Ba$_{3}$P$_{3}$O$_{10}$Cl [Pca2$_{1}$], at the r2SCAN geometry by B3LYP → theoretical direct band gap 7.35 eV
double perovskite lanthanum magnesium titanate by HSE → theoretical direct band gap 5.00 eV
tetragonal lithium lutetium fluoride by GGA-PBE → theoretical direct band gap 7.44 eV; vs measured: band gap 11.0 eV (scheelite)
yttrium platinum antimonide [F$\bar{4}$3m], at the r2SCAN geometry by HSE06 with spin-orbit coupling → theoretical direct band gap 0.57 eV; vs measured: band gap 0.16 eV (high-temperature resistivity)
monoclinic germanium phosphide [C2/m], geometry from r2SCAN plus rVV10 nonlocal correlation by QSGW with the vertex → theoretical direct band gap 1.41 eV; vs measured: band gap 0.9 eV
BaSO4 [Pnma] by B3LYP → theoretical direct band gap 8.22 eV
Na$_{3}$MoO$_{4}$Cl [P4/nmm], at the r2SCAN geometry by G0W0 from PBE → theoretical direct band gap 7.39 eV
Rb$_{2}$Cu$_{2}$TiS$_{4}$ [P4$_{2}$/mcm] by r2SCAN0 → theoretical direct band gap 3.97 eV
LaVO4 [P21/c] by GGA-PBEsol → theoretical direct band gap 3.63 eV
1T-ZrS2 [P-3m1], on the r2SCAN+rVV10 structure by evGW0 → theoretical direct band gap 2.77 eV
K$_{2}$CuNbS$_{4}$ [Fddd] by SCAN → theoretical direct band gap 2.43 eV
Eu$_{3}$Sb$_{4}$S$_{9}$ [Pnma] by HSEsol → theoretical direct band gap 0.70 eV
iseite (Mn$_{2}$Mo$_{3}$O$_{8}$) by B3LYP → theoretical direct band gap 2.93 eV
zirconium triselenide [P2$_{1}$/m] by r2SCAN+D3 → theoretical direct band gap 0.91 eV
Pr$_{2}$Te$_{4}$O$_{11}$ [C2/c] by DFT-LDA (remark: 4f levels left out) → theoretical direct band gap 3.29 eV
zinc blende indium antimonide [F$\bar{4}$3m], geometry from r2SCAN plus rVV10 nonlocal correlation by HSE06 with spin-orbit coupling → theoretical direct band gap 0.10 eV; vs measured: band gap 0.16 eV
disodium octaborate [P2$_{1}$/c] by HSE → theoretical direct band gap 7.20 eV
manganese phosphorus triselenide [R$\bar{3}$] by PBE0 → theoretical direct band gap 3.31 eV; vs measured: band gap 2.27 eV (rhombohedral van der Waals layered, optical absorption)
vacancy-ordered double perovskite Rb2SnBr6 [Fm-3m], on the r2SCAN+rVV10 structure by G0W0 from PBE → theoretical direct band gap 3.19 eV
rock-salt SrS [Fm-3m] by rVV10 → theoretical direct band gap 2.89 eV; vs measured: smallest direct gap 4.83 eV (NaCl structure, 2 K, at X)
magnesium plumbide [Fm$\bar{3}$m], at the r2SCAN geometry by HISS → theoretical direct band gap 0.93 eV
rock-salt LiCl [Fm-3m], on the r2SCAN structure by QSGW → theoretical direct band gap 10.59 eV; vs measured: band gap 9.5 eV (approximate, exciton absorption not clearly separated, optical absorption)
zinc phosphorus trisulfide [C2/m] by r²SCAN → theoretical direct band gap 2.90 eV
BaV$_{2}$O$_{5}$(SeO$_{3}$) [Pnma] by BLYP → theoretical direct band gap 1.82 eV; vs measured: band gap 2.13 eV (powder, UV-vis diffuse reflectance)